At the DFT-PBEsol level, B4P2BiSb in P-4m2 shows a volume of 14.9 Å³/atom. At the SevenNet-0 (machine-learned potential) level, KPS in P2_1/m shows a volume of 29.1 Å³/atom. At the MACE-MPA-0 (machine-learned potential) level, Ag2InAlS2Se2 in P1 shows a volume of 25.3 Å³/atom. At the PET-OMat-S (machine-learned potential) level, Ti2TaC3 in Immm shows a volume of 10.6 Å³/atom. At the rMS-RPBEl level, TiPt3 in I4/mmm shows a volume of 14.9 Å³/atom. Experiment gives TiPt3 (P-3m1) a volume of 14.61 Å³/atom (diffraction). At the DFT-HSE06 level, Rb2Al2SiGe in Amm2 shows a volume of 30.8 Å³/atom. According to DFT-HSE06, FeRh3Al2 in P4/mmm has a volume of 13.2 Å³/atom. According to DFT-PBEsol, Ca3Sn2PbSe6 in C2/m has a volume of 26.3 Å³/atom. At the DFT-PBEsol level, Nb3Pd in Pm-3n shows a volume of 16.9 Å³/atom. At the optPBE-vdW level, alpha-hexaboron monoxide (at 6 GPa) shows a volume of 7.2 Å³/atom. Experimentally, B6O (R-3m) at ambient pressure has a volume of 7.37 Å³/atom (diffraction). According to DFT-PBEsol, Cd5S2SeTe2 in C2/m has a volume of 23.2 Å³/atom. According to HISS, Ba4Au2AsP in P2/m has a volume of 38.2 Å³/atom.